HfZrTc2 in Fm-3m, (211) surface by r2SCAN+rVV10 → work function Φ 3.88 eV
Tm2SnTe in #141 by HSE06 → density 8.48 g/cc, formation energy ΔE_cp relative to the most competing phases 2 meV atom⁻¹
LaRhSi3 in #107, (101) surface by r2SCAN → surface energy γ 1.39 J/m2
ordered PtSe0.25S0.75 in #115 by the study of doping limits (r2SCAN, against HSE06's band edges) → n-type doping limit below the conduction band minimum -0.097 eV, E_pin(p-type) − E_VBM -0.59 eV
TlHfF5 in P21/c by r2SCAN → density 7.65 g/cc, formation energy ΔE_cp relative to the most competing phases -19 meV atom⁻¹, cohesive energy of the solid 5.35 eV per atom
Ge15RuTe8Se8 in #1 by HSE06 → calculated energy gap 0.76 eV
Rh3Sn7 in #229, (211) surface by r2SCAN → work function Φ 4.32 eV
Cu2Ta4O11 in C2/c, (111) surface by r2SCAN → surface energy γ 1.18 J/m2
Pt5Te4 in #14 by LDA → G 40 GPa, modulus of elasticity 110 GPa
Sr2MoO5 in #1 by HSE06 → ΔE_f -2.58 eV per atom
W3I7 in #14, (100) surface by r2SCAN → surface energy γ 0.04 J/m2
ZnAlAsS in #31 by r2SCAN+rVV10 → density 3.95 g/cc, formation energy ΔE_cp relative to the most competing phases 0 meV atom⁻¹, cohesive energy of the solid 3.68 eV per atom
ScCu5 in F-43m by r2SCAN → rms Fermi velocity 3.72 10⁵ m/s, plasma frequency for light polarized along a 4.09 eV, plasma energy along the b direction 4.09 eV, ω_p (E ∥ c) 4.09 eV
Hf2GaN in #194, dilute solid solution of tungsten by r2SCAN → solution energy of W 1.18 eV, W solution enthalpy at saturation 1.18 eV, ΔV per W atom 1.6 Å³
rocksalt zirconium nitride by r2SCAN with the RPA's correction → average E_f of a set of vacancies after RPA correction 1.51 eV
Ba2RhCu in #194 by vdW-DF-cx → magnetic moment 0.00 Bohr magnetons per atom
K16Si8TeSe7S16 in #8 by HSE06 → calculated band gap with SOC 3.28 eV
Ba2In7Ge in P-4m2, (112) surface by r2SCAN (remark: on (112), O next to Ba and In, H to Ge) → r²SCAN co-adsorption energy of adjacent H2O fragments -0.36 eV
ZnIn2SnP4 in #121, start: r²SCAN by GW (G₀W₀@r2SCAN) → calculated energy gap 1.53 eV
Ba3P6O6N8 in P-3 by r2SCAN+rVV10 → volume per atom 12.9 Å3/atom; vs experiment: volume = 13.03 Å³/atom (297 K, diffraction)
Li2Ba4Cd3As6 in #63 by r2SCAN → ΔE_f -1.02 eV per atom
La2SnTe in #15 by r2SCAN+rVV10 → volume per atom 34.9 Å3/atom
MnTiSe5 in #11 by r2SCAN+rVV10 → density 5.44 g/cc, formation energy ΔE_cp relative to the most competing phases -1 meV atom⁻¹, cohesive energy of the solid 3.98 eV per atom
SrAl2O4 (strontium aluminate) in #5 by HSE06 with spin-orbit coupling → calculated energy gap 5.90 eV; vs experiment: SrAl2O4 (P21): band gap = 6.5 eV
AlGeTe in #166 by HSE06 → calculated minimum direct band gap 1.26 eV, calculated band gap with SOC 1.20 eV
Sc4SiTe3 in R-3m by r2SCAN+rVV10 → Wulff-shape surface energy Σγ_hkl A_hkl/ΣA_hkl 0.709 J/m2, Wulff area ratio A_{hkl}/A_total for the dominant form 89 %, Wulff shape flatness 1.01, elongation of the equilibrium crystal shape 1, sphericity (Wulff construction) 0.82, energy of formation of a 5 nm nanocrystal -1.048 eV per atom
Cu2HgO4 in #2 by r2SCAN → Debye velocity v_D 1.67 km/s, maximum speed of sound in any direction 6.13 km/s, minimum sound velocity over all directions 1.04 km/s, characteristic acoustic impedance of the polycrystalline material 24.4 MRayl, κ_min (Cahill, 300 K) 0.65 W/(m K)
V5GeSi2 in #140, (211) surface by r2SCAN → surface energy γ 2.54 J/m2
Co7NiSi16 in #225, (331) surface, no spin by r2SCAN → surface energy γ 1.89 J/m2
FeAl2O4 (iron aluminate) in #141 by r2SCANh → volume per atom 9.6 Å3/atom; vs experiment: FeAl2O4 (Fd-3m): volume = 9.69 Å³/atom (diffraction)
Cu16In7BO32 in C2 by r2SCAN+U → density 6.80 g/cc, formation energy ΔE_cp relative to the most competing phases 114 meV atom⁻¹
ζ-dimanganese nitride in #60, dilute solid solution of oxygen by r2SCAN → enthalpy of solution of O substituting for N -2.96 eV, enthalpy of solution of O substituting for N at the solubility limit 0.81 eV, volume change per O atom substituting for N 3.9 Å³